NaHS [P2_1/m] was studied in HSE, where its cell volume per atom equals 17.3 Å^3/atom.
Cr2NiCu [P4/mmm] was studied in GGA-PBEsol, where its cell volume per atom equals 11.1 Å^3/atom.
Within PET-OMat-S (machine-learned potential), C6H11I3N2O [P2_1/c] is found to have a cell volume per atom of 15.9 Å^3/atom. In experiments on it, the volume is 13.64 Å³/atom (150 K, diffraction).
TiSn2S4Se2 [Cm] was studied in HSE06+D3, where its cell volume per atom equals 23.6 Å^3/atom.
Within PET-OMat-S (machine-learned potential), In6GaP2Sb5 [R3m] is found to have a cell volume per atom of 32.8 Å^3/atom.
LaRhGa4Si2 [P4/mmm] was studied in HSE, where its cell volume per atom equals 18.3 Å^3/atom.
Within r2SCAN+D3(BJ), NbSnSe4 [C2/m] is found to have a cell volume per atom of 24.7 Å^3/atom.
CuAuInSn2 [P3m1] was studied in GGA-PBEsol, where its cell volume per atom equals 22.0 Å^3/atom.
Within HSE, ordered NaTaSe1.5S0.5 [P3m1] (+2% biaxial strain parallel to (0001)) is found to have a cell volume per atom of 19.9 Å^3/atom.
MnAg5 [Cmmm] was studied in MACE-MPA-0 (machine-learned potential), where its cell volume per atom equals 17.6 Å^3/atom.
NbW2Pt2Al4 [C222] (at 4 GPa) was studied in GGA-PBEsol, where its cell volume per atom equals 15.1 Å^3/atom.
GaBiO2 [C2/m] was studied in MACE-MPA-0 (machine-learned potential), where its cell volume per atom equals 15.0 Å^3/atom.